Sc₂CoSiGe (space group C2/m), (010)-oriented surface, film thickness 3.9 Å; r2SCAN; work function: 3.9 eV
HfCu₂In, (110)-cut slab, thickness ~9 Å, Co replacing the outermost Cu atoms; HISS (remark: doubtful: the result may owe much to the strain of another method's geometry); net moment: 0.3 μB/atom
ordered Si₃.₅Ge₁.₅C₂ (space group P1), neutral C vacancy (site 2 of 4), 28-atom supercell; GFN1-xTB (tight binding); density of states within about 0.4 eV of the Fermi level: 0.101 states/eV per atom
Pt2SSe2Te (space group Pm); HSEsol; density of states within about 0.4 eV of the Fermi level: 0.170 states/eV per atom
ordered In₀.₂Ga₀.₈Sb (space group Imm2); MACE-MPA-0+D3(BJ) (machine-learned potential); volume: 30 Å³/atom
La₂Nb₂O₅S₂ (space group I4/mmm), neutral interstitial B atom, 33-atom supercell; r2SCAN; largest shift of a host atom: 1.004 Å
Ru₂CoAl₃ (space group P4/mmm), (101)-oriented surface, film thickness 8.4 Å; r2SCAN+SOC (remark: doubtful); work function: 4.0 eV
Ti4NiCo (space group P4/mmm); PBEsol; density of states within about 0.4 eV of the Fermi level: 0.941 states/eV per atom; spin polarisation near the Fermi level: -0.91 %
Ni (nickel) (space group R3̄m); HISS (remark: doubtful: the cells may be in different spin or electronic states, so their differences needn't come from the stated change); density of states within about 0.2 eV of the Fermi level: 0.208 states/eV per atom; spin polarisation near the Fermi level: -3.14 %; largest spin moment on one atom: 1.020 μB; vs measured: Ni (Fm-3m): ordered moment = 0.6 μB (for Ni, reduced to saturation at 0 K)
Mg2Pd2Pt4B (space group I4/mmm); r2SCAN; density: 13.27 g/cm³; mean distance to the nearest neighbour: 2.244 Å; lattice constant a: 5.657 Å; lattice constant c: 8.231 Å; mean distance from Pt to its nearest neighbour: 2.068 Å; mean distance from Pd to its nearest neighbour: 2.102 Å
Ga2Al5PAs6 (space group Cm), neutral P-on-Ga antisite (next to 3 As and 1 P), 28-atom cell, from the pure elements; PBEsol+D3 (remark: doubtful: it includes the strain energy of another functional's geometry); defect formation energy: 2.3 eV
HfZr4Se10 (space group C2/m), sheet, 2 layers; r2SCAN+D3(BJ); hole mass (harmonic mean over directions): 0.206 m_e
Y₂Pd₆P₃ (space group P31m), neutral P-on-Pd antisite (10-fold site), 33-atom supercell; PBEsol; density of states within about 0.4 eV of the Fermi level: 0.416 states/eV per atom
VCr₂Mn (space group F4̄3m), (110)-oriented surface, film thickness 4.0 Å; r2SCAN+rVV10 (remark: doubtful: the run may have ended in a false, metastable or unconverged electronic or spin state); surface energy: 3.4 J/m2
Pd₂₅Ge₉ (space group P3̄), Sn substitutional on Ge (8-fold site), 1 out of 9; PBEsol; substitution energy: 0.3 eV
Ba₂UMnS₅O (space group I4mm); HSE06 (remark: doubtful: it includes the strain energy of another functional's geometry); energy of mixing from Ba2UMnO6 and Ba2UMnS6 in the Fm-3m structure: -24.20 meV/atom
β-PbO2 (space group P42/mnm), (001) surface, 6.8 Å film; HSE06; ionization energy: 8.0 eV
LiCo₆Ge₆ (space group P3̄1m), Sb substitutional on Ge (site 3 of 3), 1 out of 18; PBEsol; density of states within about 0.4 eV of the Fermi level: 0.723 states/eV per atom
Zr4InSiC2 (space group P-6m2), neutral Si-on-In antisite, 32-atom cell, from the pure elements; r2SCAN+D3(BJ)-ATM; defect formation energy: 0.3 eV
Sc₆Ru₅Co (space group Immm); MACE-MPA-0 (machine-learned potential); bulk modulus: 139 GPa
FePt₂ (space group I4/mmm), (110)-oriented surface, film thickness 9.6 Å; HSE06 (remark: doubtful: it includes the strain energy of another functional's geometry); surface energy: 2.0 J/m2
CoPtPdNi (space group I4̄m2); PBEsol; elastic constant C12: 183.7 GPa; elastic constant C13: 189.2 GPa; elastic constant C33: 312.8 GPa; elastic constant C44: 140.1 GPa; largest spin moment on one atom: 1.938 μB; Poisson's ratio (Hill average): 0.302
InGaAl₄P₂Sb₄ (space group Cm); r2SCAN+D3(BJ)-ATM+SOC; volume: 27 Å³/atom
La₂Au₃Zn₄Ga (space group P4̄m2); r2SCAN+SOC; density of states within about 0.4 eV of the Fermi level: 0.571 states/eV per atom
InCu3O2 (space group Cmce), (110) surface, 6.9 Å film; HSEsol; computed smallest direct gap: 1.043 eV
Ti₂Ru (space group Cmcm), (001)-oriented surface, film thickness 11.0 Å; r2SCAN; work function: 4.5 eV
wolframite-type NiMoO4 (space group P2/c), Cu substituting for Ni, 1 in 4; TASK (remark: not the ground state); net spin moment of the cell: 6.998 μB; largest spin moment on one atom: 1.674 μB
InAl₂Ga₂Sb₅ (space group Imm2); r2SCAN+D4; onset of strong absorption (10 per μm): 1.812 eV; reflectance at 589 nm: 43.10 %; refractive index at 589 nm: 4.412; extinction coefficient at 589 nm: 1.313; refractive index at 193 nm: 0.806; extinction coefficient at 193 nm: 2.269
Nb₂Cu (space group I4/mcm), (101)-oriented surface, film thickness 7.6 Å; PBEsol; work function: 4.2 eV
Hf4NO (space group P21/c); HSE06 (remark: doubtful: it includes the strain energy of another functional's geometry); energy of formation: -1.5 eV/atom
In3Al2NP4 (space group Cm), (010) surface, 5.9 Å film; HSE06; mean distance to the nearest neighbour: 2.220 Å; distance between the film's outermost nuclei: 4.603 Å; shortest distance between two atoms: 1.784 Å
ZnCdAc₄O₈ (space group Cmmm); HSE06; mean distance from Cd to its 4 nearest neighbours: 2.132 Å